{"compound": "BiCl6MgRb", "space_group": "P312, #149", "system": "under an applied pressure of 3 GPa", "method": "DFT-PBEsol", "absorption edge at α = 10 μm⁻¹ [eV]": 4.063, "optical reflectivity at a wavelength of 589 nm [%]": 12.37, "589 nm refractive index": 2.085, "extinction coefficient κ (λ = 589 nm)": 0.000, "193 nm refractive index": 1.406, "extinction coefficient κ (λ = 193 nm)": 0.733}
{"compound": "In3N7Sc4", "space_group": "I4/mmm, #139", "system": "under an applied pressure of 6 GPa", "method": "DFT-r2SCAN", "absorption edge at α = 10 μm⁻¹ [eV]": 3.054, "optical reflectivity at a wavelength of 589 nm [%]": 27.21, "589 nm refractive index": 3.161, "extinction coefficient κ (λ = 589 nm)": 0.238, "193 nm refractive index": 2.314, "extinction coefficient κ (λ = 193 nm)": 1.665}
{"compound": "O6S2Ti", "space_group": "P-3m1, #164", "method": "r²SCAN+D3(BJ)", "absorption edge at α = 10 μm⁻¹ [eV]": 3.119, "optical reflectivity at a wavelength of 589 nm [%]": 16.02, "589 nm refractive index": 2.335, "extinction coefficient κ (λ = 589 nm)": 0.000, "193 nm refractive index": 1.076, "extinction coefficient κ (λ = 193 nm)": 0.305}
{"compound": "ordered Cd0.25Mg0.75Se", "space_group": "Pmm2, #25", "method": "HSE03", "absorption edge at α = 10 μm⁻¹ [eV]": 3.803, "optical reflectivity at a wavelength of 589 nm [%]": 15.65, "589 nm refractive index": 2.309, "extinction coefficient κ (λ = 589 nm)": 0.000, "193 nm refractive index": 2.211, "extinction coefficient κ (λ = 193 nm)": 1.832}
{"compound": "Ta3SBr7", "space_group": "Cm", "system": "-3% uniaxial strain along [010]", "method": "HSE12", "absorption edge at α = 10 μm⁻¹ [eV]": 1.972, "optical reflectivity at a wavelength of 589 nm [%]": 25.25, "589 nm refractive index": 2.726, "extinction coefficient κ (λ = 589 nm)": 0.839, "193 nm refractive index": 2.288, "extinction coefficient κ (λ = 193 nm)": 0.792}
{"compound": "Ba3Ga3O14SbSi2", "space_group": "P321, #150", "method": "DFT-HSE06", "absorption edge at α = 10 μm⁻¹ [eV]": 6.155, "optical reflectivity at a wavelength of 589 nm [%]": 7.403, "589 nm refractive index": 1.748, "extinction coefficient κ (λ = 589 nm)": 0.000, "193 nm refractive index": 2.048, "extinction coefficient κ (λ = 193 nm)": 0.228}
{"compound": "ZnSb2O6", "space_group": "C2", "system": "on the lattice of ZnV2O6", "method": "DFT-PBEsol", "remark": "doubtful: the cells may differ in a second way, such as a distortion that only some of them made, so their differences needn't come from the stated change", "absorption edge at α = 10 μm⁻¹ [eV]": 1.975, "optical reflectivity at a wavelength of 589 nm [%]": 19.67, "589 nm refractive index": 2.453, "extinction coefficient κ (λ = 589 nm)": 0.539, "193 nm refractive index": 2.007, "extinction coefficient κ (λ = 193 nm)": 0.654}
{"compound": "yavapaiite-type GeO8P2Sr", "space_group": "C2/m, #12", "method": "DFT-PBEsol", "absorption edge at α = 10 μm⁻¹ [eV]": 5.483, "optical reflectivity at a wavelength of 589 nm [%]": 8.054, "589 nm refractive index": 1.792, "extinction coefficient κ (λ = 589 nm)": 0.000, "193 nm refractive index": 2.000, "extinction coefficient κ (λ = 193 nm)": 0.370}
{"compound": "O2S", "space_group": "Aea2, #41", "system": "uniaxial strain ε = -0.8% along [100]", "method": "HSE06+D3", "absorption edge at α = 10 μm⁻¹ [eV]": 5.349, "optical reflectivity at a wavelength of 589 nm [%]": 4.823, "589 nm refractive index": 1.563, "extinction coefficient κ (λ = 589 nm)": 0.000, "193 nm refractive index": 2.212, "extinction coefficient κ (λ = 193 nm)": 0.276, "experiment": "O2S (Aea2): refractive index 1.48 (film, at 670 nm, 85 K, two-angle laser interferometry)"}
{"compound": "Br6K2Pb", "space_group": "I4/m, #87", "method": "DFT-HSE06", "absorption edge at α = 10 μm⁻¹ [eV]": 2.494, "optical reflectivity at a wavelength of 589 nm [%]": 14.09, "589 nm refractive index": 2.185, "extinction coefficient κ (λ = 589 nm)": 0.171, "193 nm refractive index": 2.277, "extinction coefficient κ (λ = 193 nm)": 0.122}
{"compound": "ordered In0.5Al0.5Cl3", "space_group": "C2, #5", "system": "uniaxial strain ε = +0.5% along [100]", "method": "DD-PBE0", "absorption edge at α = 10 μm⁻¹ [eV]": 6.887, "optical reflectivity at a wavelength of 589 nm [%]": 7.269, "589 nm refractive index": 1.738, "extinction coefficient κ (λ = 589 nm)": 0.000, "193 nm refractive index": 2.037, "extinction coefficient κ (λ = 193 nm)": 0.000}
{"compound": "K2TiBr6", "space_group": "I4/m", "method": "DFT-r2SCAN", "absorption edge at α = 10 μm⁻¹ [eV]": 2.114, "optical reflectivity at a wavelength of 589 nm [%]": 25.62, "589 nm refractive index": 2.979, "extinction coefficient κ (λ = 589 nm)": 0.433, "193 nm refractive index": 1.416, "extinction coefficient κ (λ = 193 nm)": 0.376}
{"compound": "BeHg3SeTe3", "space_group": "Amm2, #38", "method": "B3PW91", "absorption edge at α = 10 μm⁻¹ [eV]": 2.279, "optical reflectivity at a wavelength of 589 nm [%]": 29.01, "589 nm refractive index": 3.280, "extinction coefficient κ (λ = 589 nm)": 0.404, "193 nm refractive index": 1.977, "extinction coefficient κ (λ = 193 nm)": 1.820}
{"compound": "Al7As2N3Sb2", "space_group": "P1, #1", "method": "DFT-r2SCAN", "absorption edge at α = 10 μm⁻¹ [eV]": 1.999, "optical reflectivity at a wavelength of 589 nm [%]": 35.51, "589 nm refractive index": 3.856, "extinction coefficient κ (λ = 589 nm)": 0.582, "193 nm refractive index": 1.766, "extinction coefficient κ (λ = 193 nm)": 2.242}
{"compound": "N2O2Pt", "space_group": "R-3m, #166", "system": "+2.4% strain along the [1-100] axis, no transverse cell relaxation", "method": "HSE06+D3(BJ)", "absorption edge at α = 10 μm⁻¹ [eV]": 3.752, "optical reflectivity at a wavelength of 589 nm [%]": 14.88, "589 nm refractive index": 2.256, "extinction coefficient κ (λ = 589 nm)": 0.000, "193 nm refractive index": 1.628, "extinction coefficient κ (λ = 193 nm)": 1.392}
{"compound": "AgRhGeS4", "space_group": "Imma", "method": "SCAN+rVV10", "absorption edge at α = 10 μm⁻¹ [eV]": 1.746, "optical reflectivity at a wavelength of 589 nm [%]": 37.90, "589 nm refractive index": 3.955, "extinction coefficient κ (λ = 589 nm)": 0.962, "193 nm refractive index": 2.068, "extinction coefficient κ (λ = 193 nm)": 1.792}
{"compound": "FeSO4", "space_group": "C2/c", "method": "DFT-PBEsol", "absorption edge at α = 10 μm⁻¹ [eV]": 3.281, "optical reflectivity at a wavelength of 589 nm [%]": 7.847, "589 nm refractive index": 1.775, "extinction coefficient κ (λ = 589 nm)": 0.059, "193 nm refractive index": 1.932, "extinction coefficient κ (λ = 193 nm)": 0.329}
{"compound": "CrO6Sn2", "space_group": "P4_2/mnm, #136", "system": "uniaxial strain ε = -1.6% along [110]", "method": "v2-sregTM", "absorption edge at α = 10 μm⁻¹ [eV]": 1.692, "optical reflectivity at a wavelength of 589 nm [%]": 17.87, "589 nm refractive index": 2.315, "extinction coefficient κ (λ = 589 nm)": 0.534, "193 nm refractive index": 1.879, "extinction coefficient κ (λ = 193 nm)": 1.233}
{"compound": "BaSeF6", "space_group": "C2", "system": "on the lattice of BaSF6", "method": "DFT-PBEsol", "absorption edge at α = 10 μm⁻¹ [eV]": 4.689, "optical reflectivity at a wavelength of 589 nm [%]": 7.738, "589 nm refractive index": 1.771, "extinction coefficient κ (λ = 589 nm)": 0.000, "193 nm refractive index": 1.594, "extinction coefficient κ (λ = 193 nm)": 0.520}
{"compound": "Ga2Al3P5", "space_group": "Cm", "system": "+1.5% uniaxial strain along [100]", "method": "DFT-r2SCAN", "absorption edge at α = 10 μm⁻¹ [eV]": 3.407, "optical reflectivity at a wavelength of 589 nm [%]": 27.04, "589 nm refractive index": 3.167, "extinction coefficient κ (λ = 589 nm)": 0.000, "193 nm refractive index": 1.567, "extinction coefficient κ (λ = 193 nm)": 3.036}
{"compound": "BaCu3InS4", "space_group": "Ama2, #40", "method": "DFT-PBEsol", "absorption edge at α = 10 μm⁻¹ [eV]": 1.966, "optical reflectivity at a wavelength of 589 nm [%]": 31.20, "589 nm refractive index": 3.414, "extinction coefficient κ (λ = 589 nm)": 0.606, "193 nm refractive index": 2.077, "extinction coefficient κ (λ = 193 nm)": 1.759}
{"compound": "BeS3TeZn3", "space_group": "R3m, #160", "system": "Cm configuration, 50% heteroatomic pairs", "method": "DFT-HSE06", "absorption edge at α = 10 μm⁻¹ [eV]": 4.186, "optical reflectivity at a wavelength of 589 nm [%]": 18.49, "589 nm refractive index": 2.509, "extinction coefficient κ (λ = 589 nm)": 0.000, "193 nm refractive index": 3.409, "extinction coefficient κ (λ = 193 nm)": 1.901}
{"compound": "PbS", "space_group": "Cmcm", "system": "at 8 GPa", "method": "r²SCAN+rVV10", "absorption edge at α = 10 μm⁻¹ [eV]": 1.888, "optical reflectivity at a wavelength of 589 nm [%]": 46.88, "589 nm refractive index": 5.162, "extinction coefficient κ (λ = 589 nm)": 0.950, "193 nm refractive index": 1.340, "extinction coefficient κ (λ = 193 nm)": 2.224, "experiment": "PbS (Fm-3m) at ambient pressure: refractive index 4.01 (at 10000 nm)"}
{"compound": "cubic antiperovskite Ca3GeO", "space_group": "Pm-3m, #221", "system": "under an applied pressure of 2 GPa", "method": "B3LYP", "absorption edge at α = 10 μm⁻¹ [eV]": 1.425, "optical reflectivity at a wavelength of 589 nm [%]": 33.65, "589 nm refractive index": 3.368, "extinction coefficient κ (λ = 589 nm)": 1.107, "193 nm refractive index": 1.064, "extinction coefficient κ (λ = 193 nm)": 1.833}